Calculated properties

crystal, symmetry, functional, result, expt.
Cu5InF8, C2/m, HSE06, volume 15.2 Å^3/atom, -
beta-Cr2N, P-31m, PET-OMat-S (machine-learned potential), volume 9.6 Å^3/atom, volume 9.97 Å³/atom (diffraction)
ordered Cd0.75Mg0.25S0.25Se0.75, P3m1, r²SCAN, electron band mass 0.14 m0, -
ZnTe, F-43m, PBEsol, elastic tensor component C44 32.70 GPa; Poisson's ratio ν_H in the Hill approximation 0.293; longitudinal wave velocity of the polycrystalline aggregate 3.807 km/s; transverse acoustic velocity v_T in polycrystalline form 2.059 km/s; elastic Debye temperature θ_D 225.9 K, "C44 31.2 GPa (cubic), Poisson's ratio 0.3, longitudinal speed of sound 3.8 km/s (298 K), Debye temperature 222 K"